First-principles data

wurtzite boron nitride, neutral B_i, 36-atom supercell
functional: HSE06 hybrid DFT
theoretical largest eigenvalue gap in the neighborhood of the Fermi level: 2.777 eV
theoretical E_LUMO − E_HOMO: 0.000 eV
experiment: undoped BN (phase not stated): band gap = 6.4 eV (300 K, indirect)

NaLiGeTeO6 (R3), In substituting for Ge, 1 in 4
functional: DFT (PBEsol)
theoretical largest eigenvalue gap in the neighborhood of the Fermi level: 2.696 eV
theoretical E_LUMO − E_HOMO: 0.000 eV

rhombohedral ZnCdC2O6 (R-3), neutral V_O, 40-atom supercell
functional: B3LYP
theoretical largest eigenvalue gap in the neighborhood of the Fermi level: 4.764 eV
theoretical E_LUMO − E_HOMO: 4.764 eV

W4S7Se (P3m1), Cl substituting for S (site 2 of 7), 3.57% Cl
functional: HSEsol
theoretical largest eigenvalue gap in the neighborhood of the Fermi level: 0.411 eV
theoretical E_LUMO − E_HOMO: 0.000 eV
largest local magnetic moment (spin contribution): 0.208 μ_B

hexagonal perovskite rubidium nickel chloride, neutral V_Cl, 30-atom supercell
functional: HSE03
theoretical largest eigenvalue gap in the neighborhood of the Fermi level: 1.837 eV
theoretical E_LUMO − E_HOMO: 1.257 eV
net μ_spin per cell: 11 μ_B
largest local magnetic moment (spin contribution): 1.645 μ_B

polar orthorhombic zirconium dioxide, neutral V_O (4-fold site), 24-atom supercell
functional: HSE06@PBE
theoretical largest eigenvalue gap in the neighborhood of the Fermi level: 3.303 eV
theoretical E_LUMO − E_HOMO: 1.965 eV
experiment: undoped ZrO2 (P21/c): band gap = 5.5 eV

InGaN2 (P3m1), B substituting for Ga, 1 in 9
functional: DFT (PBE)
remark: doubtful
theoretical largest eigenvalue gap in the neighborhood of the Fermi level: 0.235 eV
experiment: In0.5Ga0.5N (alloy, wurtzite, P63mc): band gap = 1.75 eV (film, 295 K, optical absorption)

fluorite cadmium(II) fluoride (Fm-3m), In_Cd, 1 out of 8
functional: DFT-LDA
theoretical largest eigenvalue gap in the neighborhood of the Fermi level: 2.669 eV
theoretical E_LUMO − E_HOMO: 0.000 eV
experiment: undoped CdF2 (cubic fluorite, Fm-3m): band gap = 8.0 eV